Simulation summary

Task: estimate the r2SCAN+rVV10 result for Ag2CuAlTe4 (space group I-4).
Answer: field gradient Vzz (Cu) -0.11 ×10²¹ V/m², field gradient's asymmetry (Cu) 0.00, quadrupole coupling size (Cu) 0.603 MHz, highest NQR line (Cu) 0.301 MHz, field gradient Vzz (Al) -0.09 ×10²¹ V/m² and field gradient's asymmetry (Al) 0.00

Q: What does r2SCAN+U give for FrCuVF₆ (space group Imma, no. 74)?
A: The field gradient Vzz (V) is -7.53 ×10²¹ V/m², the field gradient's asymmetry (V) is 0.09, the quadrupole coupling size (V) is 9.47 MHz and the highest NQR line (V) is 2.03 MHz.

Q: What does r2SCAN+rVV10 give for V₂O₅ (space group P2₁/c, no. 14)?
A: The field gradient Vzz (V) is 3.67 ×10²¹ V/m², the field gradient's asymmetry (V) is 0.95, the quadrupole coupling size (V) is 4.61 MHz and the highest NQR line (V) is 0.893 MHz.
In the lab, V2O5 (Pmmn) shows a field gradient asymmetry of 0.04 (for V, by nuclear magnetic resonance, on a single crystal) and a quadrupole coupling of 0.805 MHz (for V, for ⁵¹V, by nuclear magnetic resonance, on a single crystal).

Task: estimate the r²SCAN result for Ca₂ScPt₂ (space group C2/c, no. 15).
Answer: field gradient Vzz (Ca) -2.24 ×10²¹ V/m², field gradient's asymmetry (Ca) 0.75, quadrupole coupling size (Ca) 2.21 MHz, highest NQR line (Ca) 0.445 MHz, field gradient Vzz (Sc) -5.04 ×10²¹ V/m² and field gradient's asymmetry (Sc) 0.79

Task: estimate the r2SCAN+rVV10 result for Rb₂EuMgSb₂ (space group P4̄m2, no. 115).
Answer: field gradient Vzz (Rb) -0.98 ×10²¹ V/m², field gradient's asymmetry (Rb) 0.09, quadrupole coupling size (Rb) 3.17 MHz, highest NQR line (Rb) 1.59 MHz, field gradient Vzz (Eu) 2.78 ×10²¹ V/m² and field gradient's asymmetry (Eu) 0.00

Q: What does r²SCAN give for Y₄Au₃Ge (space group Pmm2, no. 25)?
A: The field gradient Vzz (Ge) is -4.41 ×10²¹ V/m², the field gradient's asymmetry (Ge) is 0.12, the quadrupole coupling size (Ge) is 20.9 MHz and the highest NQR line (Ge) is 3.48 MHz.

Q: What does r2SCAN+rVV10 give for C₁₉H₁₃BrO₂ (space group P2₁, no. 4)?
A: The field gradient Vzz (Br) is 75.7 ×10²¹ V/m², the field gradient's asymmetry (Br) is 0.06, the quadrupole coupling size (Br) is 565 MHz and the highest NQR line (Br) is 283 MHz.

Task: estimate the r²SCAN result for Nb12PdAl3 (space group Pmmm).
Answer: field gradient Vzz (Pd) 1.23 ×10²¹ V/m², field gradient's asymmetry (Pd) 0.48, quadrupole coupling size (Pd) 19.7 MHz and highest NQR line (Pd) 5.66 MHz

Task: estimate the r²SCAN result for YScHf (space group Cmcm).
Answer: field gradient Vzz (Y) 7.06 ×10²¹ V/m², field gradient's asymmetry (Y) 0.17, field gradient Vzz (Sc) 1.04 ×10²¹ V/m², field gradient's asymmetry (Sc) 0.81, quadrupole coupling size (Sc) 5.52 MHz and highest NQR line (Sc) 1.10 MHz

Q: What does r²SCAN give for BaPtAl9 (space group P63/mmc)?
A: The field gradient Vzz (Ba) is -1.92 ×10²¹ V/m², the field gradient's asymmetry (Ba) is 0.00, the quadrupole coupling size (Ba) is 11.0 MHz and the highest NQR line (Ba) is 5.49 MHz.

Task: estimate the r2SCAN+rVV10 result for Pa₃TeI₇ (space group P3m1, no. 156).
Answer: field gradient Vzz (Te) -1.19 ×10²¹ V/m² and field gradient's asymmetry (Te) 0.00

Task: estimate the r²SCAN result for Am₆TeO₁₂ (space group R3̄, no. 148).
Answer: field gradient Vzz (Te) 3.92 ×10²¹ V/m² and field gradient's asymmetry (Te) 0.00

Q: What does r2SCAN+rVV10 give for TlIn₅I₆ (space group C2/m, no. 12)?
A: The field gradient Vzz (Tl) is -0.24 ×10²¹ V/m² and the field gradient's asymmetry (Tl) is 0.13.

Task: estimate the r2SCAN+U result for Ag₂NiScF₇ (space group Imm2, no. 44).
Answer: field gradient Vzz (Ni) -2.44 ×10²¹ V/m², field gradient's asymmetry (Ni) 0.05, quadrupole coupling size (Ni) 9.55 MHz, highest NQR line (Ni) 4.77 MHz, field gradient Vzz (Sc) 2.17 ×10²¹ V/m² and field gradient's asymmetry (Sc) 0.47

Task: estimate the r²SCAN result for K₂YNb₅O₁₅ (space group Cmmm, no. 65).
Answer: field gradient Vzz (K) 1.84 ×10²¹ V/m², field gradient's asymmetry (K) 0.53, quadrupole coupling size (K) 2.68 MHz, highest NQR line (K) 1.40 MHz, field gradient Vzz (Y) 9.08 ×10²¹ V/m² and field gradient's asymmetry (Y) 0.43

Q: What does r²SCAN give for La₃RhAg (space group Cmcm, no. 63)?
A: The field gradient Vzz (Rh) is 11.8 ×10²¹ V/m², the field gradient's asymmetry (Rh) is 0.11, the field gradient Vzz (Ag) is 3.05 ×10²¹ V/m² and the field gradient's asymmetry (Ag) is 0.96.